According to DFT (PBEsol), Ba1 Sr2 Te4 Zn1 in P2/m, #10 has a directional harmonic mean hole mass ⟨1/m_h*⟩⁻¹ of 0.260 mₑ. At the DFT (PBEsol) level, Sr3Lu2O5Te in P4/mmm shows a directional harmonic mean hole mass ⟨1/m_h*⟩⁻¹ of 0.678 mₑ. In the lab, unstrained Bi2O2Se (I4/mmm) shows a hole mass of 2.41 m_e (single crystal, longitudinal, ARPES). According to r2SCAN meta-GGA, Bi2O2Se (bismuth oxyselenide) in I4/mmm, #139 (+2.25% shear, axes [001] and [100]) (remark: doubtful) has a directional harmonic mean hole mass ⟨1/m_h*⟩⁻¹ of 0.518 mₑ. According to vdW-DF-C09, CsKPdSi2 in P-6m2 (remark: doubtful) has a directional harmonic mean hole mass ⟨1/m_h*⟩⁻¹ of 0.745 mₑ. According to PBEsol+D3(BJ), Cs2 Pb1 Te2 in Ibam, #72 (remark: doubtful) has a directional harmonic mean hole mass ⟨1/m_h*⟩⁻¹ of 0.903 mₑ. According to r2SCAN+D3(BJ), C6H10Cl4N4Pt in P-1, #2 (under an applied pressure of 1.5 GPa) (remark: doubtful) has a directional harmonic mean hole mass ⟨1/m_h*⟩⁻¹ of 3.116 mₑ. At the rMS-RPBEl level, BaInAlF6 in P312 (remark: doubtful: it relaxed to a cell whose proportions differ from the given one's by over 8%) shows a directional harmonic mean hole mass ⟨1/m_h*⟩⁻¹ of 1.593 mₑ. According to DFT (PBEsol), MgPb2ZnS4 in I-4 (at 4 GPa) has a directional harmonic mean hole mass ⟨1/m_h*⟩⁻¹ of 1.219 mₑ. At the r2SCAN meta-GGA level, ordered Ge0.4Si0.6 in Imma, #74 (under biaxial strain of +1% in the (010) plane) shows a directional harmonic mean hole mass ⟨1/m_h*⟩⁻¹ of 0.165 mₑ, a strain energy E_s of 2.529 meV per atom and a mean biaxial stress (tension positive) of 1.990 GPa. According to r2SCAN+D3(BJ), Hf1 S3 Se1 Ti1 in Cm, #8 has a directional harmonic mean hole mass ⟨1/m_h*⟩⁻¹ of 0.256 mₑ. At the DFT (PBEsol) level, zinc-blende magnesium selenide (+3.38% shear, axes [001] and [110]) shows a directional harmonic mean hole mass ⟨1/m_h*⟩⁻¹ of 0.507 mₑ, a strain energy E_s of 2.099 meV per atom and a stress in shear of 0.759 GPa. At the rVV10 level, C13H12Cl2N2OZn in P-1, #2 (under an applied pressure of 2 GPa) (remark: doubtful: the cell isn't fully relaxed) shows a directional harmonic mean hole mass ⟨1/m_h*⟩⁻¹ of 3.819 mₑ.